First-principles data

Within SevenNet-l3i5 (machine-learned potential), F replacing O (F_{O}) (next to 1 Ir) in IrBa2O4 (I4/mmm) (1 in 20) is found to have an energy of substitution of -1.55 eV.

α-SnO was studied in r²SCAN+D3(BJ), where its volume equals 17.2 Å3/atom. In experiments on it, the volume is 17.46 Å³/atom (diffraction).

Within r²SCAN, Ga2ZnRuSc4 (10-10) (R-3m) (5.3 Å film) is found to have a work function φ of 3.50 eV.

CuLuO3 (100) (Pnma) (6.1 Å film) was studied in r²SCAN, where its theoretical lowest direct band-gap energy E_dir equals 0.562 eV.

Within rVV10, a neutral vacancy on the Y sublattice (V_{Y}) (9-fold site) in Y2I3 (C2/m) (30-atom cell, I-rich) is found to have an energy of formation of -1.81 eV.

Ga12Mn (001) (Im-3) (3.7 Å film) was studied in HSE12s, where its density of electronic states g(E) within roughly 0.2 eV on either side of the Fermi level equals 0.400 states/eV per atom, its spin polarization near the Fermi level equals -8.82 % and its highest spin moment of any atom equals 4.397 μB.

Within PBEsol, RhKTe2 (10-10) (P-3m1) (7.1 Å film) is found to have a work function φ of 4.14 eV.

Within Stillinger-Weber (force field), Zn4CdSeTe4 (R3m) is found to have a frequency of the lowest Γ-point optical mode (negative values denote imaginary frequencies) of 34.49 cm-1.

Within HISS, Ti3Zr3Ge2Si (10-10) (P-62m) (12.1 Å film) is found to have a work function φ of 3.47 eV.

Within HSE12, a neutral vacancy on the W sublattice (V_{W}) (next to 4 Nb, 2 Ta and 2 W) in W5Nb2Ta (I4/mmm) (32-atom cell) is found to have a density of electronic states g(E) within roughly 0.4 eV on either side of the Fermi level of 0.508 states/eV per atom.

Within r²SCAN, Cu replacing Ag (Cu_{Ag}) (site 2 of 2) in SnAg2BaS3Se (P1) (1 in 8) is found to have a lattice parameter along the a axis of 6.436 Å, a lattice parameter b of 6.524 Å, a length of lattice vector c of 6.519 Å, a mean distance between the dopant and its 5 nearest neighbours of 2.631 Å and a relative change in volume per atom of -0.587 %.

Within SCAN, HfTiNiSi2 (Pmc21) (remark: doubtful: it includes the strain energy of another functional's geometry) is found to have an E_form of -0.77 eV/atom.

Within HSE06, Rh replacing Ir (Rh_{Ir}) in SnIrBaGe (P4/nmm) (1 in 8) is found to have a density of electronic states g(E) within roughly 0.4 eV on either side of the Fermi level of 0.325 states/eV per atom.

WNb3CN3 (11-20) (P3m1) (7.3 Å film) was studied in vdW-DF, where its density of electronic states g(E) within roughly 0.2 eV on either side of the Fermi level equals 0.557 states/eV per atom.

Within HSE06, a neutral Pb vacancy in MgPbSnS3 (P3m1) (24-atom cell) is found to have a mean outward NN displacement Δr around the defect of 0.212 Å and a largest host-atom relaxation distance of 0.326 Å.

Bi2ZnBa2 (Cmc2_1) was studied in HSE06, where its lattice parameter along the a axis equals 4.907 Å, its lattice parameter b equals 18.34 Å, its length of lattice vector c equals 8.561 Å, its D_calc equals 6.534 g cm⁻³, its avg. NN distance rNN equals 3.145 Å and its mean bond length at the Bi site for 2-fold coordination equals 2.966 Å.

Within PBEsol, a neutral vacancy on the Se sublattice (V_{Se}) (next to 3 Mg and 3 Pb) in PbMgSe2 (P-1) (32-atom cell) is found to have a theoretical widest gap in the density of states around EF of 0.259 eV and a theoretical ε(lowest unoccupied) − ε(highest occupied) of 0.108 eV.

S replacing Te (S_{Te}) (site 1 of 4) in Ta2ZrHfTe8 (P-3m1) (1 in 24) was studied in r²SCAN+D3(BJ), where its lattice parameter along the a axis equals 3.830 Å, its length of lattice vector c equals 27.03 Å, its mean distance between the dopant and its 3 nearest neighbours equals 2.432 Å and its relative change in volume per atom equals -0.704 %.

Sn replacing Si (Sn_{Si}) (site 3 of 3) in SiGe (Pmma) (1 in 24) was studied in HSE06, where its theoretical widest gap in the density of states around EF equals 0.931 eV and its theoretical ε(lowest unoccupied) − ε(highest occupied) equals 0.931 eV. In experiments on Si0.5Ge0.5 (alloy, amorphous), the optical gap is 1.43 eV (film, hydrogenated a-Si,Ge:H, about 50 at.% Ge, magnetron sputtered, Tauc plot).

Pd2Mo2VTi (Imma) was studied in PBEsol, where its longitudinal sound speed in the polycrystalline material equals 5.853 km s⁻¹, its isotropic aggregate VS equals 2.957 km s⁻¹ and its θD from elastic constants equals 402.8 K.

Mg2OsRuO8 (P2) was studied in MACE-MPA-0 (machine-learned potential), where its volume equals 11.2 Å3/atom.

Mo2WTa3 (P4/mmm) was studied in PET-MAD-S 1.6 (machine-learned potential), where its E_form equals -0.16 eV/atom.

In3PdSc4 (110) (P4/mmm) (11.6 Å film) was studied in HSE06, where its density of electronic states g(E) within roughly 0.2 eV on either side of the Fermi level equals 0.492 states/eV per atom.

Within vdW-DF3-opt1, NiRb2Sb2 (100) (Cmcm) (11.0 Å film) (remark: doubtful: it includes the strain energy of another functional's geometry) is found to have an E_surf of 0.33 J/m².